With PBEsol, we obtain for the (100) face of MoAl2O6 (P4_2/mnm, no. 136) (thickness t = 9.0 Å) an ionization potential of 7.33 eV.

With vdW-DF3-opt1, we obtain for the (100) face of lithium zinc phosphate (LiZnPO4) (I-4, no. 82) (thickness t = 9.5 Å) an ionization potential of 7.80 eV.

Calculations on the (100) face of MoGaO4F (P4/nmm, no. 129) (thickness t = 10.2 Å) with r²SCAN yield an ionization potential of 8.28 eV.

With LDA, we obtain for the (110) face of zinc telluride (ZnTe) (thickness t = 17.1 Å) an ionization potential of 5.19 eV. As measured, the (110) surface of ZnTe (F-43m) has an ionisation energy of 5.76 eV ((110) face).

Calculations on the (010) face of ordered In1.5Ga0.5NAs (Cm, no. 8) (thickness t = 5.7 Å) with HSE06 yield an ionization potential of 5.52 eV.

Calculations on a (010)-cut slab of ferrous pyrophosphate (Fe2P2O7) (ca. 12 Å thick) with HSE06 (remark: doubtful) yield an ionization potential of 5.87 eV.

With r²SCAN, we obtain for the (11-20) face of β-strontium cyanamide (thickness t = 5.9 Å) an ionization potential of 3.72 eV.

Calculations on the (010) face of potassium tetrafluoromanganate(III) (KMnF4) (P2_1/c, no. 14) (thickness t = 7.7 Å) with BEEF-vdW yield an ionization potential of 5.85 eV.